* Hg2CdTe3 [P3m1]: MACE-MPA-0 (machine-learned potential) volume 37 Å³ per atom
* CoAl3 [Pm-3m]: MEAM (force field) volume 14 Å³ per atom
* LaSc2AlO6 [R32]: MACE-MPA-0 (machine-learned potential) volume 13 Å³ per atom
* δ′-Ti2N [I41/amd], +0.8% biaxial strain in the (001) plane: PBE volume 13 Å³ per atom; vs measured: unstrained Ti2N (I41/amd): volume = 12.58 Å³/atom (diffraction)